Computed values

| compound | symmetry | system | method | remark | result | experimental value |
|---|---|---|---|---|---|---|
| RuNiSnSi | Pmn21 | (100) surface, 3.7 Å film | DFT (r2SCAN) | - | work function 4.73 eV | - |
| CdCl2 | R-3m | sheet, 3 layers | HSE06@PBE | - | calculated smallest direct gap 4.979 eV | bulk CdCl2 (R-3m): band gap = 6.4 eV (single crystal, near-normal-incidence reflectance) |
| tetragonal Ni4Mo(001) surface | I4/m, tetragonal | 5.3 Å thick film | DFT (PBEsol) | - | work function 4.81 eV | - |
| hcp Re(11-20) surface | P6_3/mmc, hexagonal | 5.5 Å thick film | r2SCAN+SOC | - | work function 4.75 eV | work function = 5.08 eV (single crystal, (11-20) face, clean surface, field emission) |
| hexagonal MoTiS4 | P-6m2, hexagonal | neutral V_Mo center, pure-element reservoirs, 24-atom supercell | MACE-MPA-0 (machine-learned potential) | doubtful: it includes the strain energy of another functional's geometry | defect formation energy 5.14 eV | - |
| hexagonal Rh3LaB2 | P6/mmm, hexagonal | - | DFT (r2SCAN) | - | lattice constant a 5.488 Å; lattice constant c 3.139 Å | a = 5.486, c = 3.136 Å (hexagonal kagome-layered structure, powder X-ray diffraction refinement) |
| trigonal WSTe | P-3m1, trigonal | As_Te center, 1 in every 8, with -2.25% equibiaxial strain parallel to (0001) in the ordered crystal's frame | optB88-vdW | - | substitution energy -0.29 eV | - |
| Sn2Ge2H | - | free-standing 2D crystal, outermost H replaced by F | DFT (PBE) | - | mean distance to the nearest neighbour 2.321 Å; height between the outermost atoms 15.26 Å; distance from a replaced site to the nearest atom of the rest of the film 1.937 Å | - |
| tetragonal Cd3F2Br4 | I4/mmm, tetragonal | - | DFT (PBEsol) | doubtful | hole mass (harmonic mean over directions) 1.277 m_e | - |
| trigonal Sn2S3Te | P3m1, trigonal | neutral V_S center (site 1 of 3), periodic cell with 24 atoms | PBE+D3(BJ) | - | mean outward shift of the defect site's first shell of neighbours 0.017 Å; largest shift of a host atom 0.625 Å | - |
| monoclinic PtCoTi2Si2(010) surface | P2_1/m, monoclinic | 7.4 Å thick film | DFT (PBEsol) | - | mean distance to the nearest neighbour 2.327 Å; distance between the film's outermost nuclei 6.152 Å; shortest distance between two atoms 2.166 Å | - |
| wurtzite MgTe(10-10) surface | - | 16.0 Å thick film | WC | - | ionization energy 5.85 eV | - |
| tetragonal Sc2MgSe4 | I4_1/amd, tetragonal | P_Se center, 1 in every 16 substituted | DFT (PBEsol) | - | calculated widest gap near the Fermi level 0.814 eV; calculated gap between filled and empty levels 0.000 eV | undoped Sc2MgSe4 (Fd-3m): band gap = 2.3 eV (powder, optical absorption) |
| monoclinic NbTaAlScO8 | P2, monoclinic | - | MACE-MPA-0 (machine-learned potential) | - | energy of formation -3.12 eV/atom | - |
| monoclinic GeSi4(100) surface | C2/m, monoclinic | 5.6-Å-thick slab passivated with hydrogen | SevenNet-l3i5 (machine-learned potential) | - | surface energy relative to the bulk and H2 molecules 0.262 J/m² | - |
| GeSc2SeTe3 | Imm2 | (100) surface, 14.5 Å film | optB86b-vdW | - | electron affinity 4.39 eV | - |
| B3 AlP | - | - | DFT (PBE) | - | lattice constant a 5.512 Å | a = 5.46 Å (cubic) |
| rucklidgeite (Bi2PbTe4) | - | - | r2SCAN+rVV10 | - | calculated smallest direct gap 0.830 eV | - |
| hexagonal GaCo3(0001) surface | P6_3/mmc, hexagonal | 8.1 Å thick film | DFT (r2SCAN) | - | work function 4.87 eV | - |
| hexagonal MoAs(11-20) surface | P6_3/mmc, hexagonal | 8.3 Å thick film | MACE-MPA-0 (machine-learned potential) | - | surface energy 1.46 J/m2 | - |
| Pt2Pd2GeSi3 | Pm | Ga substituting for Ge, 1 in 4 | DFT (PBE) | doubtful: it includes the strain energy of another functional's geometry | substitution energy -0.64 eV | - |
| Mo2Zr Laves phase | - | neutral V_Mo center, periodic cell with 24 atoms | DFT (PBE) | - | mean outward shift of the defect site's first shell of neighbours -0.105 Å; largest shift of a host atom 0.105 Å | - |
| orthorhombic InSe | Pnnm, orthorhombic | - | DFT (PBEsol) | - | volume 25.5 Å³/atom | - |
| In3AlGa2N6 | P31m | (10-10) surface, 5.1 Å film | DFT (PBE) | - | calculated smallest direct gap 0.571 eV | - |
| rutile GeO2 | P42/mnm | (101) surface, 4.8 Å film | DFT (PBEsol) | - | ionization energy 8.96 eV | - |
| SnSi2CGe2 | P3m1 | P substituting for Ge (3-fold site), under -2% of biaxial strain in the (0001) plane (on the ordered crystal's own axes), 1 in 8 | DFT (r2SCAN) | - | calculated gap between filled and empty levels 0.000 eV | - |
| monoclinic Nb2Ti3N5 | C2/m, monoclinic | O_N center (site 3 of 3), 1 in every 15 substituted | DFT (PBEsol) | - | density of states within about 0.4 eV of the Fermi level 0.420 states/eV per atom | - |
| monoclinic TaAlO4(001) surface | C2/m, monoclinic | 18.6 Å thick film | DFT (PBE) | - | mean distance to the nearest neighbour 1.880 Å; distance between the film's outermost nuclei 17.06 Å; shortest distance between two atoms 1.804 Å | - |
| monoclinic SiGe | Cm, monoclinic | Bi_Ge center (next to 1 Ge and 3 Si), in-plane biaxial strain of -1%, (10-10) orientation (pseudocubic {211}), 1-in-27 substitution | DFT (PBEsol) | - | calculated gap between filled and empty levels 0.000 eV | - |
| dhcp Co(0001) surface | - | 6.0 Å thick film | DFT (PBEsol) | - | mean distance to the nearest neighbour 2.407 Å; distance between the film's outermost nuclei 3.895 Å; shortest distance between two atoms 2.407 Å | - |
| Al3PAs2 | P3m1 | - | DFT (PBEsol) | - | energy of formation -0.47 eV/atom | - |
| monoclinic InTe(100) surface | C2/m, monoclinic | 11.5 Å thick film | DFT (PBEsol) | - | mean distance to the nearest neighbour 2.946 Å; distance between the film's outermost nuclei 9.091 Å; shortest distance between two atoms 2.890 Å | - |